- barium iridium oxide Ba2IrO3 (space group Immm, #71): DFT-r2SCAN bulk modulus 109 GPa
- thallium gold chloride TlAuCl2 (space group R-3m, #166): r2SCAN+rVV10 calculated minimum direct energy gap 3.00 eV, calculated band gap including spin-orbit coupling 2.22 eV
- CaCu2Sn2 (space group C2/m): DFT-r2SCAN magnitude of e²qQ/h at the Cu site 13.7 MHz, highest nuclear quadrupole resonance frequency of copper 7.17 MHz, tin electric field gradient (V_zz) -19.3 ×10²¹ V/m², η_Q(Sn) 0.84
- RbPdAsS4 (space group I4/mcm, #140): r2SCAN+rVV10 4p-projected electron count per Rb site in the occupied bands 6.0, centroid of the occupied Rb 4p PDOS (E_VBM = 0) -10.04 eV, 4d-projected electron count per Pd site in the occupied bands 8.9, centroid of the occupied Pd 4d PDOS (E_VBM = 0) -2.03 eV, 4s-projected electron count per As site in the occupied bands 1.4, centroid of the occupied As 4s PDOS (E_VBM = 0) -12.88 eV
- lanthanum scandium oxide LaScO3 (space group I4/mcm, #140): DFT-r2SCAN volume 13.2 Å³/atom [measured: LaScO3 (Pnma): volume = 13.31 Å³/atom (diffraction)]
- CaMo2Ge2C (space group P4/mmm, #123): DFT-r2SCAN carbon electric field gradient (V_zz) 2.96 ×10²¹ V/m², η_Q(C) 0.00
- C15H10CsNO4 (space group P21): r2SCAN+rVV10 magnitude of e²qQ/h at the N site 3.31 MHz, highest nuclear quadrupole resonance frequency of nitrogen 2.52 MHz
- Bi8Ti4O21 (space group C2): DFT-r2SCAN E_f -2.02 eV atom⁻¹
- Sc3As2 (space group Pnma): DFT-r2SCAN bare Drude plasma energy 1.91 eV, minimum Drude plasma frequency over polarization directions 1.53 eV, lowest plasmon energy 16.65 eV, fraction of incident sunlight absorbed by an opaque specimen 60 %, daylight transmittance of a 10 nm film 42 %, energy width ΔE of the hyperbolic window 0.00 eV
- Ac5Ru2O12 (space group C2/m): DFT-r2SCAN average spin moment per Ru atom including induced moments 2.43 μB
- strontium nickel plutonium oxide SrNiPuO6 (space group C2/c, #15): r2SCAN+U 3d-projected electron count per Ni site in the occupied bands 8.0, centroid of the occupied Ni 3d PDOS (E_VBM = 0) -3.34 eV, 6d-projected electron count per Pu site in the occupied bands 1.6, centroid of the occupied Pu 6d PDOS (E_VBM = 0) -3.77 eV, 5f-projected electron count per Pu site in the occupied bands 4.7, centroid of the occupied Pu 5f PDOS (E_VBM = 0) -2.04 eV
- magnesium manganese titanium oxide Mg14MnTiO16 (space group Pmmm, #47): r2SCAN+U volume 9.6 Å³/atom
- Zr2Co2Sn intermetallic (space group Cmmm, #65): DFT-r2SCAN net magnetic moment μ 0.00 μB/atom
- Sc(ClO4)2(OH)·H2O (space group P21/c, #14): r2SCAN+rVV10 E_f -0.91 eV atom⁻¹
- HfZr2Ni4Bi4 (space group I-42m): DFT-r2SCAN hafnium electric field gradient (V_zz) -3.68 ×10²¹ V/m², η_Q(Hf) 0.00, magnitude of e²qQ/h at the Hf site 300 MHz, highest nuclear quadrupole resonance frequency of hafnium 64.3 MHz, zirconium electric field gradient (V_zz) -0.82 ×10²¹ V/m², η_Q(Zr) 0.00
- Sc3RhIn2Al3 (space group P-62m): DFT-r2SCAN interband ε_2 averaged over 800–2500 nm 29